First-principles data

- YCuMnGe<sub>2</sub> (I-4m2, tetragonal): HISS computed bandgap 0.00 eV
- Pb<sub>2</sub>SnS<sub>2</sub>Se (P3m1, trigonal): DFT-HSE06 computed bandgap 0.45 eV
- MgS (R3m): DFT-HSE06 computed bandgap 4.55 eV
- CaY<sub>2</sub>P (R-3m, rhombohedral): DFT-HSE06 computed bandgap 0.00 eV
- LaAu<sub>2</sub>AgAl<sub>2</sub> (P-3m1, trigonal), cell parameters taken from SrAu<sub>2</sub>AgAl<sub>2</sub>: OFR2 computed bandgap 0.00 eV
- ordered Ga<sub>0.75</sub>Al<sub>0.25</sub>N (I-42m, tetragonal): DFT-HSE06 computed bandgap 3.63 eV [experiment: Ga0.75Al0.25N (alloy, amorphous): optical gap 4.1 eV (film, from transmission cutoff near 300 nm, UV-visible transmission)]
- Ag<sub>2</sub>CdVTe<sub>4</sub> (I-42m, tetragonal): DFT-HSE06 computed bandgap 0.00 eV
- CaF2-type NiSi<sub>2</sub>, +1.5% equibiaxial strain in (110): HISS computed bandgap 0.00 eV
- Y<sub>3</sub>O (P6<sub>3</sub>22, hexagonal): r2SCAN+rVV10 computed bandgap 0.00 eV
- sinoite (Si<sub>2</sub>N<sub>2</sub>O), -1.6% equibiaxial strain in (100): DD-r2SCANH computed bandgap 8.32 eV
- RaAg<sub>2</sub>Cl<sub>6</sub> (Immm, orthorhombic): DFT-PBEsol computed bandgap 0.00 eV
- α-quartz GeO<sub>2</sub>, [1-100]–[11-20] shear strain: +2.25%: M05 computed bandgap 6.52 eV [experiment: unstrained GeO2 (hexagonal, quartz type, P3121): band gap 6.6 eV]
- Rb2PdF5 (P4/mmm), +2.4% biaxial strain in the (100) plane: DFT-HSE06 computed bandgap 0.00 eV
- Sn2OF2 (C2/m): vdW-DF computed bandgap 2.89 eV
- CoPtH<sub>6</sub> (R-3, rhombohedral): DFT-HSE06 computed bandgap 0.00 eV
- ZnCd4S2Se3 (R3m): DFT-HSE06 computed bandgap 1.54 eV
- Zr<sub>2</sub>GaC (R3m, rhombohedral): rMS-RPBEl computed bandgap 0.00 eV
- Rh<sub>3</sub>P<sub>3</sub>I<sub>5</sub>Br (P31m, trigonal): HSE06+D3(BJ) computed bandgap 0.48 eV
- TeS<sub>2</sub> (R-3m, rhombohedral), +2.4% strain applied along the [11-20] axis: HSEsol computed bandgap 0.49 eV
- Fr<sub>2</sub>MnI<sub>2</sub>Cl<sub>4</sub> (I4/mmm, tetragonal): DFT-PBEsol (remark: doubtful: the gap is so narrow that the bands may be crossed or inverted) computed bandgap 0.10 eV
- Zr<sub>2</sub>C (R-3m, rhombohedral): HSEsol computed bandgap 0.00 eV
- RbHgScF<sub>6</sub> (P312, trigonal): DFT-HSE06 computed bandgap 5.41 eV
- LiVTe2 (P63/mmc), +1% biaxial strain in the (0001) plane: B1WC computed bandgap 0.87 eV
- L12-ordered CoPt<sub>3</sub>, +1.5% equibiaxial strain in (001): DFT-HSE06 computed bandgap 0.00 eV
- Ge<sub>3</sub>S<sub>5</sub>Te (P31m, trigonal): DFT-HSE06 computed bandgap 0.80 eV
- SnB<sub>2</sub>O<sub>3</sub>F<sub>2</sub> (P31m, trigonal): vdW-DF2 computed bandgap 4.55 eV [experiment: band gap 5.1 eV (powder, UV-vis reflectance)]
- SiP (R-3m, rhombohedral): r2SCAN+D3(BJ) computed bandgap 0.66 eV [experiment: SiP (Cmc21): band gap 1.71 eV]
- Ti<sub>3</sub>B<sub>2</sub> (P4/mbm, tetragonal): HISS computed bandgap 0.00 eV
- LaTaO<sub>4</sub> (P2/c, monoclinic): DD-r2SCANH computed bandgap 6.24 eV
- Rb<sub>2</sub>Au<sub>2</sub>SeTe (Amm2, orthorhombic): DFT-PBEsol computed bandgap 1.62 eV
- La<sub>2</sub>Y<sub>2</sub>PSbBi<sub>2</sub> (P2/m, monoclinic), +1.2% equibiaxial strain in (100): DFT (LDA) computed bandgap 0.00 eV
- MoNiSi<sub>2</sub> (P4/nmm, tetragonal), cell parameters taken from TiNiSi<sub>2</sub>: DFT-r2SCAN computed bandgap 0.00 eV